Simulation summary

RPBE against the same mixture predicts that NaBa2CuO4 [I4/mmm] (compare: mixture) has an energy in RPBE above the mixture of its competing phases of -24 meV per atom. DFT (r2SCAN) predicts that the vanadium rhenium silicide V₆ReSi [Pm-3] has a volume of 13 Å³ per atom. DFT (r2SCAN) gives Ca2HgPb [Fm-3m] a calculated least direct gap of 0.13 eV. hybrid DFT (HSE06) gives the rubidium tungsten arsenide Rb₂WAs₂ [Ibam] a calculated band gap of 0.6 eV. DFT (r2SCAN) predicts that Rb2TlGaF6 [P21/c] (no spin) has a volume of 18 Å³ per atom. DFT (PBE) predicts that the potassium aluminum sulfide KAlS₂ [I-4m2] has a volume of 23 Å³ per atom. DFT (PBE) predicts that PbIF₇ [P-42₁m] has a formation energy of -1.8 eV per atom. DFT (r2SCAN) gives SrPdB₂O₅ [C2] a formation energy of -2.3 eV per atom. r²SCAN+rVV10 predicts that TlLuMg3S5 [P2/m] has a density of 5.01 g/cm³, an energy above competing phases of 34 meV/atom and a cohesive energy of 4.44 eV/atom. hybrid DFT (HSE06) gives CsV2F6 [Imma] a band gap by HSE06 of 0.07 eV. DFT (r2SCAN) predicts that intermetallic Ni₂TaSn [Fm-3m] has a formation energy of -0.2 eV per atom. DFT (r2SCAN) predicts that the lead beryllium oxide PbBeO₃ [C2/m] has a bulk modulus of 141 GPa. r²SCAN+U fit to orders gives rutile-type iron difluoride a magnon bandwidth by the fit to orders of 11 meV, a Curie-Weiss temperature by the fit to orders of -73 K, a magnon speed by the fit to orders of 3.3 km/s and a mean-field Néel temperature by the fit to orders of 76 K. As measured, it has a highest magnon energy of 9.79 meV (by inelastic neutron scattering) and a Curie-Weiss temperature of -117 K (rutile, Curie-Weiss fit above about 100 K). DFT (r2SCAN) predicts that the lithium copper sulfide Li₂CuS₂ [P-4m2] has a formation energy of -0.9 eV per atom. DFT (PBE) gives L12 LuPt₃ a formation energy of -1.0 eV per atom. DFT (r2SCAN) gives Ca3Ir4Sn4 [I-43m] a formation energy of -0.6 eV per atom. r²SCAN+rVV10 predicts that the barium indium tin sulfide BaIn₂SnS₆ [P1] has a volume of 26 Å³ per atom. DFT (r2SCAN) gives intermetallic LaMn₄Sn₂ [P4/nmm] a formation energy of -0.3 eV per atom. hybrid DFT (HSE06) predicts that Li₂ZnSiS₄ [Pc] has a calculated least direct gap of 4.68 eV. DFT (r2SCAN) gives the sodium chromium chloride Na₂CrCl₄ [P2₁/c] a formation energy of -1.8 eV per atom. DFT (PBE) gives Nb₉C₈S₂ [P-3m1] a volume of 13 Å³ per atom. r²SCAN+U+rVV10 predicts that Mn(BF₄)F [I-4] has a volume of 12 Å³ per atom. DFT (PBE) predicts that Li2MgI4 [Fd-3m] has a formation energy of -1.1 eV per atom. hybrid DFT (HSE06) gives the magnesium zinc nitride Mg₃Zn₃N₄ [P3m1] a formation energy of -0.4 eV per atom. r²SCAN+U predicts that MnFe2ReO6 [R3] has a volume of 11 Å³ per atom. DFT (PBE) predicts that intermetallic La₃Mg [P4/mmm] has a calculated band gap of 0.0 eV. DFT (r2SCAN) gives intermetallic YMn₆Ga₂Al₄ [Amm2] a volume of 16 Å³ per atom. HSEsol gives the potassium copper gold chloride K₂CuAuCl₆ [C2/m] a volume of 27 Å³ per atom. r²SCAN+rVV10 gives Ti2Te3 [P-3m1] (remark: the magnetic order is undecided) a net magnetic moment of 0.0 μB per atom. r²SCAN+rVV10 gives the potassium copper oxide KCuO [I4/mmm] a density of 3.43 g/cm³, an energy above competing phases of -59 meV/atom and a cohesive energy of 3.73 eV/atom. In experiments on KCuO (KAgO type, I-4m2), the density is 3.32 g/cm³ (X-ray density). hybrid DFT (HSE06) predicts that X1-holmium oxyorthosilicate has a formation energy of -3.5 eV per atom. DFT (PBE) gives CaRh6As4 [P-6m2] a density of 9.11 g/cm³, an energy above competing phases of -44 meV/atom, a cohesive energy of 5.02 eV/atom and a states at Fermi level of 0.51 per eV per atom.